Crystal & Symmetry & Case & experimental value & Theory & Result \\
\hline
Li₂MgB₄ & R-3m & - & - & r2SCAN meta-GGA & V/N 11.0 Å^3/atom \\
BaCu₂SnTe₄ & P3₁21 & - & - & HSE06 hybrid DFT & calculated E_gap 0.94 eV \\
AlH₂SBr₃ & Pmn2₁ & - & - & r2SCAN+rVV10 & calculated minimum direct energy gap 5.03 eV \\
HfTaSi & Fmmm & - & - & r2SCAN, from the Fermi surface & average Drude plasma frequency 4.00 eV \\
V4WB2P2 & Cmce & - & - & DFT (PBEsol) & ΔHf -0.71 eV atom⁻¹ \\
K₄NbO₄ & P-42₁c & - & - & r2SCAN meta-GGA & bulk modulus K 15 GPa \\
Ca₄Pb₂Bi & I-42d & - & - & DFT (PBEsol) & total magnetic moment per atom 0.00 μ_B/atom \\
Ba₃TeO₆ & I4₁/a & - & - & r2SCAN+rVV10 & bulk modulus K 98 GPa \\
AlSbO₄ & Cmmm & temperature: 300 & - & Boltzmann equation in PET-MAD, on a structure that the potential relaxed and DFT didn't & mean LTC at room temperature (phonon Boltzmann equation, machine-learned force field) 41.83 W/(m·K); BTE-calculated κ_latt in the direction of easiest heat flow at room temperature (ML interatomic potential) 54.26 W/(m·K); min. principal κL (300 K, BTE, MLIP) 27.07 W/(m·K); κL anisotropy (max/min) at room temperature from the phonon BTE with an ML potential 2.00; isotropic average of κl at room temperature in the absence of isotopic disorder (MLFF-based Boltzmann transport calculation) 42.24 W/(m·K); MLIP-BTE average phonon linewidth normalized by frequency at room temperature 0.80 % \\
BaHfN₂ & P4/nmm & - & band gap = 2.17 eV (polycrystal, optical absorption edge) & HSEsol & calculated E_gap 2.19 eV \\
MgInGaTe₂Se₂ & R3m & - & - & r2SCAN+rVV10 & bulk modulus K 30 GPa \\
W₂B₃ & R-3m & (01-12) slab & - & r2SCAN+rVV10 & electron work function 5.10 eV \\